Computed values

Formula, Space group, Case, measured, Method, Result
LaCePt8, P4/nmm, 2 + 2 superlattice, -, DFT (PBEsol), "D(E) averaged from about 0.4 eV below to about 0.4 eV above EF 1.226 states/eV per atom; GH 27.33 GPa; E_VRH 77.97 GPa; Hill-averaged Poisson ratio 0.427; speed of sound (longitudinal, polycrystalline) 3.578 km/s; polycrystalline shear wave velocity 1.281 km/s"
Fe2Co4ZnSi, P4/nmm, 2 + 2 superlattice, -, DFT-LDA, magnetization M 1.21 Bohr magnetons per atom
monoclinic Mg2TiNb2In, Cm, "superlattice, 2/2 stacking", -, DFT (PBEsol), E_form 0.11 eV per atom
cubic Nb3In, Pm-3n, -, volume 18.64 Å³/atom (diffraction), SevenNet-0 (machine-learned potential), V/N 19.0 Å3/atom
orthorhombic HfRhPdAg, Pmmm, -, -, r2SCAN meta-GGA, calculated VBM–CBM gap 0.00 eV
tetragonal CaLaSe2, P4/mmm, -, -, HSE12, D(E) averaged from about 0.4 eV below to about 0.4 eV above EF 0.268 states/eV per atom
YGe3, Cmcm, -, -, r2SCAN meta-GGA, unit cell dimension a 4.022 Å; length of lattice vector b 21.10 Å; c-axis length 3.897 Å; volumetric mass density 6.160 g/cc; mean nearest-neighbour distance 2.606 Å; average bond length from Ge to its 2 closest atoms 2.596 Å
BSiGeAs, P-4, 2 + 2 superlattice, -, PET-MAD-S 1.6 (machine-learned potential), V/N 17.0 Å3/atom